DFT results

DFT-r2SCAN predicts that Ti2O (R3) has an enthalpy of formation of -1.97 eV per atom. DFT-HSE06 gives RbCdF3 (rubidium cadmium fluoride) (#127) a calculated energy gap of 5.31 eV. r2SCANh predicts that KLi2Sb (potassium lithium antimonide) (#166) has an enthalpy of formation of -0.71 eV per atom. DFT-r2SCAN predicts that Pd3In (Pm-3m) has an average volume per atom of 16.0 Å3/atom. DFT-r2SCAN gives CuReO4 (copper rhenium oxide) (#15) a net spin moment of 0.00 Bohr magnetons per atom. DFT-r2SCAN gives Li2ZnTiO4 (P21) an average volume per atom of 11.2 Å3/atom. DFT-r2SCAN predicts that intermetallic Mn4CoGa (#44) has a density of 7.15 g/cm³, an E_coh of 3.56 eV per atom and a DOS(E_F) of 0.52 per eV per atom. DFT-r2SCAN gives intermetallic Ta2TcRu (#225) a shear elastic modulus of 122 GPa and a modulus of elasticity in tension of 320 GPa. DFT-r2SCAN predicts that intermetallic Pt6BeAl (#225) has an average volume per atom of 14.3 Å3/atom. DFT-HSE06 predicts that PbPdO2 (lead palladium oxide) (#74) has a calculated energy gap of 1.02 eV. DFT-r2SCAN gives Be11CP6 (R3) a density of 2.30 g/cm³, a ΔE vs. competing phases of 56 meV/atom and an E_coh of 4.14 eV per atom. DFT-r2SCAN gives the (110) surface of YPd2Sb (Fm-3m) a work function φ of 3.45 eV. DFT-r2SCAN predicts that Na2AgI4 (P-1) has an average volume per atom of 34.6 Å3/atom. r2SCAN+rVV10 gives KNaSnSb2 (potassium sodium tin antimonide) (#119) a density of 4.37 g/cm³, a ΔE vs. competing phases of 51 meV/atom, an E_coh of 2.60 eV per atom and a DOS(E_F) of 0.05 per eV per atom. DFT-r2SCAN predicts that intermetallic LuZn2 (#74) has a shear elastic modulus of 53.3 GPa and a modulus of elasticity in tension of 131 GPa. DFT-r2SCAN predicts that intermetallic KLi2Bi (#225) has a net spin moment of 0.00 Bohr magnetons per atom. DFT-HSE06 gives cubic CaHfF6 a net spin moment of 0.00 Bohr magnetons per atom. DFT-r2SCAN predicts that Hf2Nb2N3 (hafnium niobium nitride) (#166) has a shear elastic modulus of 91.3 GPa and a modulus of elasticity in tension of 244 GPa. PBE0 predicts that Ca4Zr3Sb2F30 (#12) has a calculated energy gap of 7.90 eV. DFT-r2SCAN predicts that GdFe2Co4Si2 (P4/mmm) has a density of 7.68 g/cm³, a ΔE vs. competing phases of 62 meV/atom, an E_coh of 5.06 eV per atom and a DOS(E_F) of 0.38 per eV per atom. r2SCAN+rVV10 predicts that RbNaO (rubidium sodium oxide) (#63) has a net spin moment of 0.00 Bohr magnetons per atom. DFT-r2SCAN predicts that intermetallic Gd6IrAg2 (#189) has an average volume per atom of 27.1 Å3/atom. r2SCAN+rVV10 gives CaBiO2Br (I4mm) a hole effective mass in the heaviest direction of 6.98 mₑ, a density of states effective mass of holes m_dh of 8.32 mₑ, a VB1–VB2 splitting at the VBM of 0.87 eV and a minimum energy spacing between the highest and second-highest valence bands near the band edge of 0.39 eV. DFT-r2SCAN predicts that BaSbO2Cl (Cmcm) has a net spin moment of 0.00 Bohr magnetons per atom. r2SCAN+rVV10 gives NaAl(CO3)(OH)2 (#74) a density of 2.49 g/cm³, a ΔE vs. competing phases of -4 meV/atom and an E_coh of 5.15 eV per atom. As measured, it has a density of 2.4 g/cm³ (dawsonite). a study of an altermagnet's splitting in HSE06 (with r2SCAN+U's k-mesh correction) gives MnFeO2(OH)2 (#9) an average altermagnetic spin splitting (HSE06) of 0.079 eV. DFT-r2SCAN predicts that OsTe2 (Pa-3) (no spin) has an average volume per atom of 22.3 Å3/atom. Experimentally, OsTe2 (Pa-3) has a volume of 21.81 Å³/atom (diffraction). DFT-PBE gives Ba3Ta2O8 (barium tantalum oxide) (#166) an average volume per atom of 18.0 Å3/atom. r2SCAN+rVV10 predicts that BaMnSbAs (#44) has an enthalpy of formation of -0.95 eV per atom. DFT-r2SCAN predicts that KInAt4 (#23) has a net spin moment of 0.00 Bohr magnetons per atom. DFT-r2SCAN predicts that Li2Mn2OSe2 (#139) has a density of 4.26 g/cm³ and an E_coh of 3.86 eV per atom. r2SCAN+U+rVV10 predicts that LiFe2O3 (lithium iron oxide) (#3) has a largest atomic magnetic moment of 3.86 μB, a net magnetization of 0.00 T and an energy gain of the FM state over the most stable alternative spin configuration of -34 meV per magnetic atom.